DFT results

CoCuAl (No. 216), +1.5% equibiaxial strain in (111) | PBEsol | net magnetic moment 0.22 μB per atom
CoPtNi$_2$ (No. 47) | r2SCAN+rVV10 | net magnetic moment 0.96 μB per atom
Li$_2$CoCl$_4$ (No. 65), -4.5% equibiaxial strain in (001) | PBE | net magnetic moment 0.43 μB per atom [expt.: unstrained Li2CoCl4 (Cmmm): saturation moment per atom = 0.34 μB (powder, in a saturating field, 2.5 K, SQUID magnetisation at 70 kOe)]
C14 TiMn$_2$, +1.2% equibiaxial strain in (0001) | PBE | net magnetic moment 0.29 μB per atom
WCoGe (No. 189) | r²SCAN | net magnetic moment 0.50 μB per atom
LaMnSi$_2$ (No. 63), +2% equibiaxial strain in (010), other strain components zero | PBEsol | net magnetic moment 0.45 μB per atom [expt.: LaMnSi2 (Cmcm): net moment = 0.45 μB/atom (extrapolated to infinite field, at 4.2 K, by magnetic measurements, on a polycrystal)]
LaMnO3 (Pm-3m) | vdW-DF-cx | net magnetic moment 0.72 μB per atom
Ti$_2$V$_2$Pt$_4$Al$_7$ (No. 139) | PBE | net magnetic moment 0.18 μB per atom
Fe$_2$AlB$_2$ MAB phase | revPBE | net magnetic moment 0.55 μB per atom [expt.: saturation moment per atom = 0.5 μB (orthorhombic AlFe2B2 type, powder, SQUID magnetometry)]
NiO (R-3m) | PW91+U | net magnetic moment 0.00 μB per atom
V$_3$MoO$_6$ (No. 146) | HSE06 (remark: doubtful) | net magnetic moment 0.30 μB per atom
Cs$_3$CoF$_6$ (No. 225) | WC (remark: not the ground state) | net magnetic moment 0.40 μB per atom
TiVO$_4$ (No. 119), uniaxially strained by -0.5% along [001] | PBE+U | net magnetic moment 0.17 μB per atom
Li3Fe4CoO8 (P-1) | PBE+U | net magnetic moment 0.25 μB per atom
MnCo7 (Pmm2) | LDA (remark: doubtful) | net magnetic moment 0.96 μB per atom
Ag$_2$MnNiF$_7$ (No. 74) | PBE+U | net magnetic moment 0.55 μB per atom
Cr4Bi2O9F2 (C2/m) | PBE+U | net magnetic moment 0.59 μB per atom
WV2S6, sheet | revPBE | net magnetic moment 0.10 μB per atom
Bi$_2$FeNiO$_6$ (No. 146) | r²SCAN | net magnetic moment 0.20 μB per atom
Co$_3$Pt$_3$Al$_2$ (No. 69) | r²SCAN | net magnetic moment 0.64 μB per atom
Mn$_2$GaAl$_2$Pb (No. 99) | PBE | net magnetic moment 0.69 μB per atom
Y3NiAlS7 (P63), spins ferromagnetic | HSE06 | net magnetic moment 0.17 μB per atom
nickel metavanadate, two-dimensional crystal, +1.5% in-plane biaxial strain | PBEsol+U | net magnetic moment 0.22 μB per atom
LuTiAl2O6 (P4/mmm, #123), in the LuYAl2O6 lattice | PBEsol | net magnetic moment 0.10 μB per atom
Ti$_6$VSiC$_4$ (No. 187) | PBEsol | net magnetic moment 0.05 μB per atom
Co$_3$PtNi$_3$ (No. 160), uniaxially strained by +1% along [0001] | PBEsol | net magnetic moment 1.02 μB per atom
Rb2KVF6 (Fm-3m), -3.6% uniaxial strain along [111] | WC | net magnetic moment 0.20 μB per atom
H$_2$FeO$_2$, two-dimensional crystal, -0.5% in-plane biaxial strain | LDA | net magnetic moment 0.80 μB per atom
CrBO3 (R-3c), spins ferromagnetic | PBEsol | net magnetic moment 0.60 μB per atom
Pb$_4$AlRuTa$_2$O$_{12}$ (No. 139) | optB86b-vdW | net magnetic moment 0.05 μB per atom
SrFe2P4O14 (P-1), -3% biaxial strain in the (001) plane | PBEsol (remark: not the ground state) | net magnetic moment 0.48 μB per atom
Fe9Pt2Ge (Cmmm), -1.5% uniaxial strain along [100] | PBE | net magnetic moment 1.92 μB per atom